First-principles data

Crystal & Space group & System & Theory & Remark & Result & expt. \\
\hline
AgPbOBr & P4/nmm & at 3 GPa & optB88-vdW & - & calculated E$_g$^dir 0.353 eV & - \\
cadmium metasilicate (CdSiO$_3$) & R$\bar{3}$, rhombohedral & - & DFT-HSE06 & - & calculated E$_g$^dir 4.310 eV & CdSiO3 (P21/c): band gap = 5.1 eV (powder, 10 K, synchrotron UV-VUV luminescence excitation edge) \\
Sr$_2$CdF$_6$ & Cmce, orthorhombic & - & r2SCANh & - & calculated E$_g$^dir 6.317 eV & - \\
ordered SnS$_{0.2}$Te$_{0.8}$ & R$\bar{3}$m, rhombohedral & under biaxial strain of +1% in the (10$\bar{1}$0) plane & GAM & - & calculated E$_g$^dir 0.438 eV & - \\
Zn3Hg2STe4 & R3m & - & HISS & - & calculated E$_g$^dir 0.920 eV; harmonic average of the effective mass of holes over crystal directions 0.207 m_e & - \\
MgSnAs$_2$O$_8$ & C2/m, monoclinic & - & DD-PBE0 & - & calculated E$_g$^dir 4.876 eV & - \\
Ba$_2$AgLiTe$_2$F$_2$ & P$\bar{4}$m2, tetragonal & shear strain of +4.5% between the [001] and [100] directions & GW (G₀W₀@HSE06) & - & calculated E$_g$^dir 3.501 eV; median photon energy of the optical transitions 6.427 eV & - \\
Sn6SiO8 & F-43m & - & DFT-HSE06 & - & calculated E$_g$^dir 2.613 eV & - \\
potassium cyanide (KCN) & R3m, rhombohedral & at p = 20 GPa & DFT-HSE06 & - & calculated E$_g$^dir 6.912 eV; harmonic average of the effective mass of holes over crystal directions 2.515 m_e & - \\
HfGa$_2$F$_8$ & C2/m, monoclinic & - & DFT-HSE06 & - & calculated E$_g$^dir 5.412 eV; harmonic average of the effective mass of holes over crystal directions 1.669 m_e & - \\
In$_3$Ga$_2$P$_2$Sb$_3$ & C2, monoclinic & - & evGW0@r2SCAN & - & calculated E$_g$^dir 0.959 eV & - \\
molybdenum dioxide (MoO$_2$) & R3m, rhombohedral & - & vdW-DF-cx & - & calculated E$_g$^dir 1.404 eV & - \\
AuBiO$_2$ & P2$_1$/m, monoclinic & - & HSE06+D3(BJ) & - & calculated E$_g$^dir 2.434 eV; harmonic average of the effective mass of holes over crystal directions 0.907 m_e & - \\
InSbO4 & Cmmm & - & DFT-PBEsol & doubtful: two programs disagree under PBEsol & calculated E$_g$^dir 0.548 eV & - \\
ordered Zr$_{0.75}$Ti$_{0.25}$O$_2$ & P$\bar{4}$3m, cubic & under biaxial strain of -1.2% in the (001) plane & MN15-L & - & calculated E$_g$^dir 4.504 eV & - \\
Sn$_2$SeO$_5$ & P$\bar{4}$2$_1$c, tetragonal & - & HISS & - & calculated E$_g$^dir 4.592 eV & - \\